formula  symmetry  system  measured  method  average volume per atom [A^3/atom]
WTi3CN  Imm2  -  -  GGA-PBEsol  12.5
alpha-gallium(III) oxide  -  +2% biaxial strain in the (10-10) plane  unstrained Ga2O3 (C2/m): volume = 10.44 Å³/atom (273 K, diffraction)  PET-OMAD-S (machine-learned potential)  10.0
LiCu3TiTe4  P-43m  +3% biaxial strain in the (111) plane  -  PET-MAD-S 1.6 (machine-learned potential)  25.9
Rh2Nb  P6_3/mmc  -  -  N12  15.0
Ta2AlCo5  C222  -1.2% uniaxial strain along [100]  -  r²SCAN  12.5
TlBiS2  R-3m  at 0.5 GPa  TlBiS2 (R-3m) at ambient pressure: volume = 26.59 Å³/atom (295 K, diffraction)  rev-vdW-DF2  27.3
Ta4VC2N3  P3m1  -  -  SevenNet-0 (machine-learned potential)  10.9
AuPtY2  Fm-3m  -  -  LDA  20.8
BiTl2CsF6  R3  -  -  LDA  20.7
LuCaS2  P4/mmm  -  -  LAK  21.2
Sn2Pd2Ba  C2/m  -  -  MACE-MPA-0 (machine-learned potential)  26.2
SrLi2SiTe4  I-42m  +1.6% biaxial strain in the (001) plane  -  GGA-PBEsol  29.4